Calculated properties

compound  symmetry  lab value  method  remark  volume per atom [Å³ per atom]
Ru2ScLaO6  #146  -  MACE-MPA-0 (machine-learned potential)  -  13
K4I3Cl  #221  -  DFT-PBEsol  -  40
SnGa2Ca  #62  -  DFT-r2SCAN  -  24
CdSr3CaO5  Cm  -  SevenNet-l3i5 (machine-learned potential)  -  16
Zn2Ag2LaSr3  #8  -  BEEF-vdW  -  32
CoNd2BaO5  #71  volume = 14.87 Å³/atom (diffraction)  DFT-PBEsol  -  14
Ga2In2P3As  #8  -  DFT-PBEsol  -  23
AuLaO3  #11  AuLaO3 (Pbcm): volume = 15.02 Å³/atom (diffraction)  DFT-HSE06  -  16
Ir3Mg2Sb  #164  -  DFT-r2SCAN  -  15
ScPdAu4  C2/m  -  r2SCAN+D3(BJ)-ATM  -  17
Ni3Co  #166  -  EAM (force field)  -  11
FeVMn4Ge2N2  #97  -  DFT-PBEsol  doubtful  11
AlW2NbN4  #156  -  DFT-PBEsol  -  12
TiHfSi  #62  -  DFT-PBEsol  -  17
BaSrTa2N2O4  Cm  -  DFT-PBEsol  -  13
Ga4InAu3Ca2  #115  -  DFT-PBEsol  -  20
AuRhP2O8  #12  -  DFT-r2SCAN  -  12
Hf5TiMo2N8  P2/m  -  PET-OMat-S (machine-learned potential)  -  11
GeBi2Te4  #8  GeBi2Te4 (R-3m): volume = 29.61 Å³/atom (diffraction)  rev-vdW-DF2  -  33
Ni3CuBa2P8  #115  -  DFT-PBEsol  -  17
LaZrCu  Cmcm  -  DFT-PBEsol  -  22
HgAsP  #160  -  MACE-MPA-0 (machine-learned potential)  -  28
Ni3Fe5  Cmmm  -  DFT-r2SCAN  doubtful: it relaxed to a cell whose proportions differ from the given one's by over 8%  11
Pd5Mn  #12  -  DFT-HSE06  not the ground state  15
SnPb3Se2Te2  #8  -  DFT-HSE06  -  32
BeZnCd2SeTe3  Cm  -  DFT-PBEsol  -  28
W3SiO8  #21  -  DFT-PBEsol  -  11
CoMn2Fe6  #148  -  MEAM (force field)  -  12
Ti6CON  P42nm  -  N12  -  12
Au5Ta  #12  -  DFT-PBEsol  -  17
CoTeBr  #59  -  r2SCAN+rVV10  -  23
Ga2Al2InBP6  #8  -  GFN1-xTB (tight binding)  -  21